With PBEsol, we obtain for orthorhombic MgSiPSb (No. 24) a hole mass (harmonic mean over directions) of 0.231 m_e, a shear modulus (Hill average) of 23.98 GPa, a Young's modulus (Hill average) of 62.96 GPa, a Poisson's ratio (Hill average) of 0.313 and a longitudinal speed of sound in a polycrystal of 5.061 km/s.

With PBEsol+U, we obtain for monoclinic AuBiO2 (No. 12) a hole mass (harmonic mean over directions) of 1.488 m_e.

Calculations on Cs2CaThSe4 (P2/m) with r2SCAN yield a hole mass (harmonic mean over directions) of 0.956 m_e and a highest zone-centre vibration of the computed cell of 198.4 cm⁻¹.

Calculations on HfPtSi (F-43m) with PBEsol yield a hole mass (harmonic mean over directions) of 0.437 m_e, a shear modulus (Hill average) of 71.40 GPa, a Young's modulus (Hill average) of 188.8 GPa, an energy relative to the Pnma structure of 122.2 meV/atom and a Poisson's ratio (Hill average) of 0.322.

Calculations on monoclinic CaMg2Sb2 (No. 12) with PBEsol yield a hole mass (harmonic mean over directions) of 0.205 m_e, a shear modulus (Hill average) of 27.46 GPa, a Young's modulus (Hill average) of 67.84 GPa, a Poisson's ratio (Hill average) of 0.235, a longitudinal speed of sound in a polycrystal of 4.476 km/s and a transverse speed of sound in a polycrystal of 2.633 km/s. When CaMg2Sb2 (P-3m1) is measured, the longitudinal speed of sound is 4.33 km/s (polycrystal) and the transverse speed of sound is 2.716 km/s (polycrystal).

Calculations on rhombohedral BaCa2Zn3O3S3 (No. 146) with WC yield a hole mass (harmonic mean over directions) of 0.459 m_e.

With r2SCAN, we obtain for monoclinic Ge6S2Te3Se (No. 8) (remark: doubtful: it relaxed to a cell whose proportions differ from the given one's by over 8%) a hole mass (harmonic mean over directions) of 0.336 m_e, a shear modulus (Hill average) of 16.20 GPa, a Young's modulus (Hill average) of 40.95 GPa, a Poisson's ratio (Hill average) of 0.264 and a longitudinal speed of sound in a polycrystal of 3.106 km/s.

With vdW-DF, we obtain for SrAlAuS3 (Cmcm) a hole mass (harmonic mean over directions) of 0.929 m_e.

Calculations on tetragonal KNa2AsS4 (No. 121) with LDA yield a hole mass (harmonic mean over directions) of 1.423 m_e, an elastic constant C11 of 58.15 GPa, an elastic constant C12 of 20.21 GPa, an elastic constant C13 of 16.66 GPa, an elastic constant C33 of 31.68 GPa and an elastic constant C44 of 9.05 GPa.

Calculations on K2GeF2Cl4 (I4/mmm) with HSE06 (remark: doubtful) yield a hole mass (harmonic mean over directions) of 1.282 m_e.

Calculations on CdZn2S3 (I-4m2) with r2SCAN yield a hole mass (harmonic mean over directions) of 0.401 m_e.

With optB86b-vdW, we obtain for monoclinic NaAuPbTe2 (No. 13) a hole mass (harmonic mean over directions) of 0.459 m_e.

With PBEsol, we obtain for monoclinic ordered In0.25Ga0.75S (No. 6) (remark: doubtful) a hole mass (harmonic mean over directions) of 0.618 m_e.

Calculations on rhombohedral PbSn4Te5 (No. 166) with vdW-DF2 (remark: doubtful) yield a hole mass (harmonic mean over directions) of 0.103 m_e.

With r2SCAN+SOC, we obtain for trigonal CsGeSbI6 (No. 149) (remark: doubtful) a hole mass (harmonic mean over directions) of 3.768 m_e.

Calculations on rhombohedral MgBeZn2Te4 (No. 160) with PBEsol yield a hole mass (harmonic mean over directions) of 0.285 m_e, a shear modulus (Hill average) of 21.04 GPa, a Young's modulus (Hill average) of 55.02 GPa, an elastic constant C11 of 79.23 GPa and an elastic constant C12 of 31.80 GPa.

With PBEsol, we obtain for orthorhombic Ba2SrCaO8 (No. 71) (remark: doubtful) a hole mass (harmonic mean over directions) of 2.497 m_e.

With r2SCAN, we obtain for tetragonal InGa2AlSb4 (No. 111) a hole mass (harmonic mean over directions) of 0.090 m_e.

With PBEsol, we obtain for Na3GaI4 (I4/mmm) a hole mass (harmonic mean over directions) of 0.307 m_e, a shear modulus (Hill average) of 9.16 GPa, a Young's modulus (Hill average) of 23.49 GPa, an elastic constant C11 of 41.35 GPa, an elastic constant C12 of 6.26 GPa and an elastic constant C13 of 6.64 GPa.

With r2SCAN+D3(BJ), we obtain for CaAgSI (R-3m) a hole mass (harmonic mean over directions) of 1.179 m_e.

With PBEsol, we obtain for rhombohedral Pb4ZnSSe4 (No. 160) a hole mass (harmonic mean over directions) of 0.575 m_e.

With LDA, we obtain for rhombohedral ordered In0.5Ga0.5S (No. 160) a hole mass (harmonic mean over directions) of 0.287 m_e.

Calculations on orthorhombic MgZn3Te3Se (No. 38) with PBEsol yield a hole mass (harmonic mean over directions) of 0.233 m_e, a shear modulus (Hill average) of 19.46 GPa, a Young's modulus (Hill average) of 51.38 GPa, a highest zone-centre vibration of the computed cell of 297.2 cm⁻¹, a Poisson's ratio (Hill average) of 0.320 and a longitudinal speed of sound in a polycrystal of 3.799 km/s.

With PBEsol, we obtain for tetragonal ordered CdS0.8Te0.2 (No. 82) a hole mass (harmonic mean over directions) of 0.242 m_e, a shear modulus (Hill average) of 16.72 GPa, a Young's modulus (Hill average) of 45.64 GPa, an elastic constant C11 of 74.39 GPa and an elastic constant C12 of 44.42 GPa.